- Cd2 S3 Se1 Zn2 (space group P3m1), biaxially strained by +3% in the (0001) plane: GGA-PBEsol lattice parameter a 4.094 Å, lattice parameter c 12.98 Å, ρ_calc 4.679 g/cm3, mean nearest-neighbor separation 2.423 Å, d_min(Zn–first shell) 2.325 Å, longest center-to-vertex distance in the Zn coordination polyhedron 2.446 Å
- Fe3 Ni5 Zn2 (space group P4/mmm): GGA-PBE lattice parameter a 2.580 Å, lattice parameter c 17.47 Å, ρ_calc 8.452 g/cm3, mean nearest-neighbor separation 2.512 Å, d_min(Fe–first shell) 2.496 Å, longest center-to-vertex distance in the Fe coordination polyhedron 2.580 Å
- Sn4 Te5 Zn1 (space group I4/mmm): GGA-PBEsol lattice parameter a 4.388 Å, lattice parameter c 30.61 Å, ρ_calc 6.638 g/cm3, mean nearest-neighbor separation 2.993 Å
- Au1 Cu1 In8 Mn2 (space group P422), uniaxial strain ∥ [110]: +2%: GGA-PBE lattice parameter a 6.830 Å, lattice parameter c 5.548 Å, ρ_calc 8.272 g/cm3, mean nearest-neighbor separation 2.826 Å, d_min(Mn–first shell) 2.774 Å, longest center-to-vertex distance in the Mn coordination polyhedron 2.960 Å
- LaCuS2 (space group P21/c), +1% uniaxial strain along [010]: GGA-PBEsol lattice parameter a 6.472 Å, cell length b 7.307 Å, lattice parameter c 6.818 Å, ρ_calc 5.543 g/cm3, mean nearest-neighbor separation 2.449 Å, d_min(La–first shell) 2.850 Å; vs observed: LaCuS2 (P21/c): a = 6.619, b = 7.31, c = 6.926 Å (diffraction, on the paper's own axes); unstrained LaCuS2 (monoclinic, P21/c): density = 5.29 g/cm³ (single crystal, directly measured density)
- La2Co17C3 (space group R-3m): GGA-PBE lattice parameter a 8.715 Å, lattice parameter c 12.17 Å
- Ge1 Si1 Ti1 (space group C2/c), biaxially strained by +1.6% in the (001) plane: GGA-PBEsol lattice parameter a 4.960 Å, cell length b 8.500 Å, lattice parameter c 4.956 Å, ρ_calc 5.454 g/cm3, mean nearest-neighbor separation 2.569 Å, d_min(Si–first shell) 2.564 Å
- Cr2 S4 Ti1 (space group C2/m), uniaxial strain ∥ [001]: +2%: GGA-PBEsol lattice parameter a 12.56 Å, cell length b 3.366 Å, lattice parameter c 6.102 Å, ρ_calc 4.118 g/cm3, mean nearest-neighbor separation 2.368 Å, d_min(S–first shell) 2.327 Å
- bismuth sulfide (space group R-3m), biaxially strained by +0.75% in the (0001) plane: r2SCAN+D3(BJ) lattice parameter a 4.043 Å, lattice parameter c 27.82 Å, ρ_calc 6.501 g/cm3, mean nearest-neighbor separation 2.779 Å, d_min(Bi–first shell) 2.729 Å, longest center-to-vertex distance in the Bi coordination polyhedron 2.979 Å; vs observed: unstrained Bi2S3 (bismuthinite, Pnma): density = 6.78 g/cm³ (natural mineral)
- Al1 Ga2 In1 O6 (space group P-3m1): GGA-PBEsol lattice parameter a 3.211 Å, lattice parameter c 11.97 Å, ρ_calc 5.858 g/cm3, mean nearest-neighbor separation 1.961 Å, d_min(Ga–first shell) 1.854 Å, longest center-to-vertex distance in the Ga coordination polyhedron 1.996 Å
- Fe4 Ge4 Tm1 Y1 (space group P4/mmm): GGA-PBE lattice parameter a 3.958 Å, lattice parameter c 10.20 Å
- S2 Se2 Sn1 Ti1 (space group P-6m2), P = 6 GPa: PBE+D3(BJ) lattice parameter a 3.451 Å, lattice parameter c 11.21 Å, ρ_calc 5.585 g/cm3, mean nearest-neighbor separation 2.554 Å, average nearest-neighbor distance at the 6-coordinate Ti site 2.536 Å
- HfSnO4 (space group Cmmm), +0.8% biaxial strain in the (001) plane: GGA-PBEsol lattice parameter a 6.828 Å, cell length b 6.879 Å, lattice parameter c 3.178 Å, ρ_calc 8.034 g/cm3, mean nearest-neighbor separation 2.075 Å, d_min(Sn–first shell) 2.082 Å
- monoclinic tungsten trioxide (space group P2_1/c): GGA-PBE (remark: doubtful: the cell's symmetry or starting geometry may have kept it from a lower structure) lattice parameter a 7.731 Å, cell length b 7.569 Å, mean nearest-neighbor separation 1.814 Å, d_min(O–first shell) 1.787 Å, longest center-to-vertex distance in the O coordination polyhedron 1.965 Å; vs observed: a = 7.297, b = 7.528, c = 7.68 Å (monoclinic, powder, P21/n setting, XRD Rietveld refinement, on the paper's own axes)
- Al2 La1 O6 Y1 (space group R32), biaxially strained by +2% in the (0001) plane: GGA-PBE lattice parameter a 5.470 Å, lattice parameter c 12.88 Å, ρ_calc 5.638 g/cm3, mean nearest-neighbor separation 2.027 Å, d_min(La–first shell) 2.428 Å, longest center-to-vertex distance in the La coordination polyhedron 2.428 Å
- Cr1 Ge2 Si2 W1 (space group Amm2), biaxially strained by +2% in the (001) plane: GGA-PBE lattice parameter a 4.662 Å, cell length b 4.665 Å, lattice parameter c 7.895 Å, ρ_calc 8.458 g/cm3, mean nearest-neighbor separation 2.588 Å, d_min(W–first shell) 2.642 Å
- InGaAlP3 (space group Imm2): GGA-PBE lattice parameter a 3.990 Å, cell length b 3.996 Å, lattice parameter c 17.00 Å, ρ_calc 3.730 g/cm3, mean nearest-neighbor separation 2.422 Å, d_min(Al–first shell) 2.391 Å
- Cd1 O8 Sn2 Zn3 (space group Imm2): GGA-PBEsol lattice parameter a 6.107 Å, cell length b 6.334 Å, lattice parameter c 8.881 Å, ρ_calc 6.516 g/cm3, mean nearest-neighbor separation 2.056 Å
- Hf1 O8 Ti1 Zr2 (space group Pm), biaxially strained by +1.5% in the (001) plane: GGA-PBEsol lattice parameter a 6.445 Å, cell length b 4.002 Å, lattice parameter c 9.235 Å, ρ_calc 3.742 g/cm3, mean nearest-neighbor separation 1.936 Å, d_min(Ti–first shell) 1.806 Å
- C1 Na1 O2 (space group P2_1/c), uniaxial strain ∥ [010]: +0.5%: GGA-PBEsol lattice parameter a 3.449 Å, cell length b 5.290 Å, lattice parameter c 10.42 Å, ρ_calc 2.344 g/cm3, mean nearest-neighbor separation 1.533 Å, d_min(Na–first shell) 2.336 Å; vs observed: C1 Na1 O2 (P21/c): a = 3.479 Å (X-ray diffraction, on the paper's own axes)
- Cd2 Mg2 Se1 Te3 (space group C2): GGA-PBEsol lattice parameter a 14.19 Å, cell length b 6.342 Å, lattice parameter c 6.345 Å, ρ_calc 4.776 g/cm3, mean nearest-neighbor separation 2.678 Å, conventional unit-cell parameter β 116.5 degrees
- K1 Li1 Nb1 O6 Ta1 (space group R3): GGA-PBE lattice parameter a 5.624 Å, lattice parameter c 14.12 Å, ρ_calc 5.357 g/cm3, mean nearest-neighbor separation 2.010 Å
- B1 barium sulfide: GGA-PBEsol lattice parameter a 6.362 Å, ρ_calc 4.369 g/cm3, mean nearest-neighbor separation 3.181 Å, d_min(S–first shell) 3.181 Å, longest center-to-vertex distance in the S coordination polyhedron 3.181 Å; vs observed: a = 6.36 Å (NaCl type (B1)), density = 4.25 g/cm³
- Ga2ScAlO6 (space group P1), +0.5% biaxial strain in the (100) plane: GGA-PBEsol lattice parameter a 6.152 Å, cell length b 6.361 Å, lattice parameter c 6.685 Å, ρ_calc 4.711 g/cm3, mean nearest-neighbor separation 1.859 Å, d_min(Al–first shell) 1.766 Å